Q: What does RS-DDH give for vacancy-ordered double perovskite Rb2SnCl6 (space group Fm-3m) (+2% uniaxial strain along [001])?
A: The calculated band-gap energy is 5.46 eV.
Experimentally, unstrained Rb2SnCl6 (Fm-3m) has an optical gap of 4.42 eV (powder, diffuse reflectance).

Task: estimate the sX-LDA result for alpha-mercury(II) sulfide.
Answer: calculated band-gap energy 1.99 eV
Measurements on it find a band gap of 2.0 eV (red form).

Task: estimate the MS2 result for tetragonal CaMg2NSb (space group P4/mmm).
Answer: calculated band-gap energy 0.23 eV

Task: estimate the mBEEF result for tetragonal LuSSb (space group I4/mmm).
Answer: calculated band-gap energy 0.00 eV

Q: What does DFT-r2SCAN give for monoclinic Rb2SrCd2S4 (rubidium strontium cadmium sulfide) (space group C2/m) ((001)-plane biaxial strain: +1%)?
A: The calculated band-gap energy is 2.13 eV.

Q: What does DD-r²SCANH give for NaSrSeCl (space group R3m)?
A: The calculated band-gap energy is 4.75 eV.

Q: What does DFT-HSE06 give for tetragonal SrHgF4 (strontium mercury fluoride) (space group P4/mmm)?
A: The calculated band-gap energy is 4.28 eV.

Task: estimate the DFT-r2SCAN result for trigonal AlB2P3 (space group P3m1) (pressure: 8 GPa).
Answer: calculated band-gap energy 0.16 eV

Q: What does DFT-PBEsol give for SrCa3Zn2 (space group P4/mmm)?
A: The calculated band-gap energy is 0.00 eV.

Q: What does DD-r²SCANH give for monoclinic GaScIn2N4 (gallium scandium indium nitride) (space group Cm) (+2% (100) biaxial strain, out-of-plane dimension fixed)?
A: The calculated band-gap energy is 2.02 eV.

Task: estimate the DFT-HSE06 result for Hg4ZnS4Te (space group Imm2).
Answer: calculated band-gap energy 0.17 eV

Q: What does GW (G0W0 from HSE06) give for orthorhombic Rb2CuAuC4 (rubidium copper gold carbide) (space group Pmmm) (pressure: 1 GPa)?
A: The calculated band-gap energy is 3.57 eV.

Task: estimate the RS-DDH result for orthorhombic NaZnCl3 (sodium zinc chloride) (space group Cmc21).
Answer: calculated band-gap energy 7.20 eV

Task: estimate the DFT (LDA) result for tetragonal NaMgSb (sodium magnesium antimonide) (space group P4/nmm).
Answer: calculated band-gap energy 1.03 eV

Task: estimate the LAK result for Fe3Al (space group Fm-3m) (+1.2% biaxial strain in the (111) plane).
Answer: calculated band-gap energy 0.00 eV
As measured, unstrained Fe3Al (Fm-3m) has a band gap of 0 eV (metallic, no gap).

Task: estimate the r²SCAN0 result for tetragonal lead metatantalate (space group P4/mmm).
Answer: calculated band-gap energy 4.41 eV